CsCuS6 (No. 2) / revPBE (remark: it relaxed far from the starting structure) / volume 36.6 Å³/atom [expt.: volume = 25.24 Å³/atom (diffraction)]
kagome metal CsTi3Bi5 / r2SCAN0 / lattice constant a 5.764 Å / lattice constant c 9.743 Å
type-II clathrate Na3Si17 / r2SCAN+D4 / lattice constant a 14.692 Å [expt.: a = 14.712 Å (clathrate-II, 300 K, synchrotron powder XRD)]
P-phase sodium niobium oxide (No. 57), on the r2SCAN structure / QSGW / computed least direct gap 5.31 eV [expt.: smallest direct gap = 4.45 eV (295 K, spectroscopic ellipsometry)]
RuGa2 (No. 70) / rVV10 / computed band gap 0.10 eV [expt.: band gap = 0.36 eV (polycrystal, 95% dense, Arrhenius fit of resistivity above 500 K)]
B1 barium selenide / MS2 / lattice constant a 6.623 Å [expt.: a = 6.59 Å (powder, X-ray diffraction)]
chalcopyrite AgInS2 (I-42d) / PBE+D3 / lattice constant a 5.853 Å / lattice constant c 11.336 Å [expt.: a = 5.82, c = 11.17 Å (chalcopyrite, 298 K)]
calcium magnesium orthosilicate olivine / HSEsol / elastic constant C33 238 GPa / elastic constant C44 65.7 GPa / elastic constant C66 53.3 GPa
Tl2BiP2S7 (C2/c) / OFR2 / formation energy -0.41 eV/atom
α-titanium / PET-OMat, Reuss's bound at 300 K, on a structure that the potential relaxed and DFT didn't / bulk modulus 87 GPa [expt.: bulk modulus = 105.1 GPa (isothermal)]
beta-lithium gallium oxide / revPBE / computed band gap 3.22 eV [expt.: band gap = 5.2 eV]
barium hexaboride (No. 221) / AM05 / formation energy -0.42 eV/atom [expt.: formation enthalpy = -79.6 kcal/mol, or -0.493 eV/atom (298 K)]
CsGeB3O7 (Pna21), on the r2SCAN structure / mTASK / computed least direct gap 7.45 eV [expt.: band gap = 5.76 eV]
α-nickel monosulfide / PBE0 / isotropic shear modulus 53.0 GPa / isotropic Young's modulus 137 GPa / isotropic Poisson's ratio 0.291 / elastic constant C11 189 GPa / elastic constant C12 76.6 GPa / elastic constant C13 66.6 GPa
marokite (CaMn2O4) / vdW-DF3-opt2 / volume 10.8 Å³/atom [expt.: volume = 10.84 Å³/atom (280 K, diffraction)]
BaNd2CuO5 (P4/mbm) / r2SCAN+D3 (remark: 4f moments left out) / spin moment of Cu 0.61 μB
chalcopyrite copper gallium disulfide (No. 122) / OFR2 / isotropic shear modulus 36.9 GPa / isotropic Young's modulus 96.9 GPa / isotropic Poisson's ratio 0.312 / elastic constant C11 113 GPa / elastic constant C12 66.6 GPa / elastic constant C13 73.8 GPa
A15 V3Ir (Pm-3n) / rev-vdW-DF2 / longitudinal speed of sound 6.23 km/s / transverse speed of sound 3.42 km/s / Debye temperature 475 K [expt.: Debye temperature = 445 K (A15)]
spinel Tm2CdS4 / PBE+D3 (remark: 4f levels left out) / computed band gap 1.14 eV [expt.: optical gap = 2.4 eV (spinel, approximate, optical absorption)]
C40 vanadium disilicide (No. 181) / MACE-MPA-0 (a learned potential that was trained on PBE), at its own relaxed structure and not DFT's / formation energy -0.49 eV/atom [expt.: formation enthalpy = -122 kJ/mol (298 K, Knudsen effusion mass spectrometry)]
vacancy-ordered double perovskite rubidium hexabromostannate, on the r2SCAN+rVV10 structure / HSE06 with spin-orbit coupling / computed least direct gap 2.13 eV
SeO2 (P42/mbc) / BLYP / formation energy -0.62 eV/atom [expt.: formation enthalpy = -56.36 kcal/mol (291 K)]
Ni3Si (Pm-3m) / AM05 / formation energy -0.56 eV/atom [expt.: formation enthalpy = -35.5 kcal/mol (β', cubic)]
Ba2TiO4 (P21/c) / DFT (LDA) / formation energy -3.33 eV/atom [expt.: formation enthalpy = -2243 kJ/mol]